First-principles data

According to DFT-LDA, Al substituting for Sn (AlSn) (site 2 of 2) in ZrSn$_{2}$SSe$_{5}$ [P3m1] (1 of 8 replaced) (remark: doubtful) has a net μ$_{spin}$ per cell of 0.000 μ_B and a largest atomic spin magnetic moment of 0.000 μ_B.
According to DFT-LDA, CoCu$_{5}$S$_{8}$ [R$\bar{3}$m] (remark: doubtful: it includes the strain energy of another functional's geometry) has an E$_{f}$ of -0.29 eV atom⁻¹.
According to r2SCAN+rVV10, the (010) surface of SnSiO4 [Cmmm] (9.8 Å film) has a calculated minimum direct band gap of 1.725 eV.
In the lab, SiO2 (P42/mnm) shows an optical gap of 8.75 eV (single crystal, 290 K, optical absorption threshold). At the vdW-DF-cx level, stishovite (SiO2) [P42/mnm] shows a calculated band-gap energy of 5.52 eV.
According to r2SCAN+rVV10, the (11$\bar{2}$0) face of PbSnSTe [R3m] (8.6 Å slab) has an ionisation energy of 4.66 eV.
According to DFT (PBE), Hg4ZnCdTe6 [C2] (remark: doubtful) has a length of lattice vector b of 4.865 Å.
According to PW91, MnBi$_{2}$Se$_{2}$Te$_{2}$ [R$\bar{3}$m] (remark: doubtful: it includes the strain energy of another functional's geometry) has an E$_{f}$ of -0.27 eV atom⁻¹.
According to DFT (PBE), the (0 0 1) face of β-RuP$_{4}$ (4.7 Å slab) has a mean nearest-neighbor separation of 2.238 Å, a film thickness t from the outermost nuclear positions of 4.049 Å and a minimum nearest-neighbour distance of 2.209 Å.
In experiments on PdCoO2 (R-3m), the work function is 7.8 eV (single crystal, (0001) face, scanning tunnelling microscopy). According to DFT (PBE), the (10-10) surface of delafossite PdCoO2 [R-3m] (5.0 Å film) has a workfunction of 5.68 eV.
At the PBE+D4 level, NaLiGaH$_{2}$ [I4mm] shows a D(E) averaged from about 0.4 eV below to about 0.4 eV above E$_{F}$ of 0.095 states/eV per atom.
According to DFT (PBE), the (0 1 0) face of In$_{3}$AsSb$_{2}$ [Imm2] (13.5 Å slab) has a calculated band-gap energy of 0.23 eV.
According to RPBE, Mg2Hg2ZnTe5 [Cm] has a calculated widest gap in the density of states around E$_{F}$ of 0.930 eV and a calculated energy separation between the highest filled and lowest empty states of 0.930 eV.